{"compound": "C2Nb2Sr", "space_group": "P2/m", "system": "-2% (010) biaxial strain", "method": "r2SCAN", "longest C–neighbour distance in the first coordination sphere [angstrom]": 2.168, "strain perpendicular to the (010) plane [%]": 1.200}
{"compound": "wurtzite MgO", "space_group": "P63mc", "system": "+1% biaxial strain in the (11-20) plane", "method": "PBEsol", "static relative permittivity": 6.1, "experimental value": "unstrained MgO (Fm-3m): static permittivity = 9.65 (298 K, dielectric measurement)"}
{"compound": "MoS2", "system": "nanosheet, uniaxial ε = -1.5% along the shortest lattice translation", "method": "r2SCAN", "wavenumber of the lowest-lying optical phonon at the Brillouin zone centre (negative if imaginary) [cm⁻¹]": 283.7}
{"compound": "cubic BP", "system": "[110] axis strained uniaxially by -2%", "method": "PBE", "density [g/cm3]": 3.000, "mean NN distance [angstrom]": 1.950, "min. B–1NN distance [angstrom]": 1.950, "longest B–neighbour distance in the first coordination sphere [angstrom]": 1.967, "mean strain normal to the load axis [%]": 0.225, "experimental value": "unstrained BP (cubic, F-43m): density = 2.97 g/cm³ (theoretical density)"}
{"compound": "GeMgN4Si2", "space_group": "I-4", "method": "PBE", "V/N [A^3/atom]": 11.6}
{"compound": "AlSb", "space_group": "Cmcm", "system": "+3% uniaxial strain along [010]", "method": "PET-OMat-S (machine-learned potential)", "elastic strain energy [meV/atom]": 3.593, "uniaxial stress σ (positive in tension) [GPa]": 1.443}
{"compound": "Au3Co2In3", "space_group": "P3m1", "system": "[0001] axis strained uniaxially by +3%", "method": "rVV10", "magnetization M [μB per atom]": 0.38}
{"compound": "ordered Ta0.5Nb0.5P", "space_group": "Imm2", "system": "under +1.5% shear between [010] and [100]", "method": "PBE", "elastic strain energy [meV/atom]": 2.127, "shear component of the stress tensor [GPa]": 2.852}